First-principles data

formula	space group	method	net moment [μB/atom]	measured
LiCrP2Se6	C2	r²SCAN+rVV10	0.3	-
RhFe15	#221	r2SCAN meta-GGA	2.6	-
high-temperature monoclinic CrI3	-	r²SCAN+U+rVV10	0.8	CrI3 (phase not stated): saturation moment per atom 0.775 μB (approximate)
V5GeSi2	I4/mcm	r2SCAN meta-GGA	0.0	-
KBa2PuO6	P21/c	r2SCAN meta-GGA	0.1	-
Ga2CuRh4Mn	#123	r2SCAN meta-GGA	0.0	-
Ca2CuTe4O10F2	#2	r2SCAN meta-GGA	0.0	-
In3MnTi4	#123	r2SCAN meta-GGA	0.0	-
GaV2N	#166	r2SCAN meta-GGA	0.0	-
CuLu2BaO5	#62	r²SCAN+U	0.0	-
Rb2HgF5	C2/c	r2SCAN meta-GGA	0.0	-
AlRh6Fe	#12	r2SCAN meta-GGA	0.0	-
Y6Fe2Pd	Immm	r2SCAN meta-GGA	0.0	-
RuTl2Br6	#12	r²SCAN+rVV10	0.0	-
RaNpP2O8	#15	r²SCAN+U	0.0	-
Pd3Fe	#59	r2SCAN meta-GGA	1.1	Pd3Fe (Pm-3m): saturation moment per atom 1.09 μB (experimental moment per formula unit)